{"formula": "tetragonal Mg4RuZn3", "sg": "#123", "xc": "r2SCAN", "formation energy [eV/atom]": -0.05}
{"formula": "cubic Cu6ZnO8", "sg": "#225", "case": "uniaxial [111] strain of -0.5%", "xc": "OFR2", "density of states within about 0.4 eV of the Fermi level [states/eV per atom]": 0.464}
{"formula": "cubic cesium hexafluoroiridate(IV) (Cs2IrF6)", "sg": "#225", "xc": "r2SCAN", "volume [Å³/atom]": 20.3, "expt.": "Cs2IrF6 (P-3m1): volume = 18.78 Å³/atom (296 K, diffraction)"}
{"formula": "trigonal HfZrGeO6", "sg": "#156", "xc": "MACE-MPA-0 (machine-learned potential)", "volume [Å³/atom]": 10.5}
{"formula": "Sc2Fe7", "sg": "C2/m", "xc": "PBEsol", "volume [Å³/atom]": 12.8}
{"formula": "tetragonal RbMnS2", "sg": "#119", "xc": "PET-OMat-S (machine-learned potential)", "remark": "not the ground state", "shear modulus (Hill average) [GPa]": 14.91, "Young's modulus (Hill average) [GPa]": 38.33, "elastic constant C11 [GPa]": 54.73, "elastic constant C12 [GPa]": 7.71, "elastic constant C13 [GPa]": 24.36, "elastic constant C33 [GPa]": 46.86}
{"formula": "trigonal Al4NAsSb2", "sg": "#156", "case": "cell parameters taken from Ga4NAsSb2", "xc": "PBEsol", "density of states within about 0.2 eV of the Fermi level [states/eV per atom]": 0.182}
{"formula": "orthorhombic Ba2SrTi3O9", "sg": "#38", "case": "(010) plane strained biaxially by -1.5%", "xc": "PBEsol", "hole mass (harmonic mean over directions) [m_e]": 1.186, "energy relative to the unstrained cell [meV/atom]": 6.420, "mean in-plane stress, positive in tension [GPa]": -5.547}
{"formula": "tetragonal CuCdGe2As4", "sg": "#82", "case": "(001) plane strained biaxially by +2.4%", "xc": "r2SCAN", "remark": "doubtful: the average over energy may be far from the value at the Fermi level itself, and can even change the other way", "density of states within about 0.2 eV of the Fermi level [states/eV per atom]": 0.474}
{"formula": "monoclinic HfSnS3Se", "sg": "#8", "case": "uniaxial [010] strain of -1.6%", "xc": "r2SCAN+D3(BJ)", "lattice constant a [Å]": 13.69, "lattice constant b [Å]": 3.608, "lattice constant c [Å]": 6.438, "density [g/cm³]": 5.566, "mean distance to the nearest neighbour [Å]": 2.550, "shortest distance from Se to its first shell of neighbours [Å]": 2.671}
{"formula": "monoclinic Hf2WCo3AlGe2", "sg": "#6", "xc": "BEEF-vdW", "density of states within about 0.2 eV of the Fermi level [states/eV per atom]": 0.604}
{"formula": "Cs2RbFeF6", "sg": "I4/m", "xc": "PBEsol", "remark": "doubtful", "hole mass (harmonic mean over directions) [m_e]": 2.747}
{"formula": "monoclinic YLuH2O2S2", "sg": "#6", "xc": "TASK", "onset of strong absorption (10 per μm) [eV]": 4.925, "reflectance at 589 nm [%]": 12.18, "refractive index at 589 nm": 2.072, "extinction coefficient at 589 nm": 0.000, "refractive index at 193 nm": 2.511, "extinction coefficient at 193 nm": 0.987}
{"formula": "PdPt4Ni3", "sg": "I4/mmm", "case": "+1.5% biaxial strain in the (110) plane, other dimensions held", "xc": "PBEsol", "magnetic moment [μB/atom]": 0.48}
{"formula": "rhombohedral Mg3ZnSTe3", "sg": "#160", "xc": "PBEsol", "remark": "without LO-TO splitting", "highest zone-center phonon [cm-1]": 297}
{"formula": "2H-MoSSe", "xc": "r2SCAN+rVV10", "density [g/cm³]": 6.025, "mean distance to the nearest neighbour [Å]": 2.460, "lattice constant a [Å]": 3.242, "lattice constant c [Å]": 12.54, "mean distance from the Mo site to its 6 nearest neighbours [Å]": 2.485}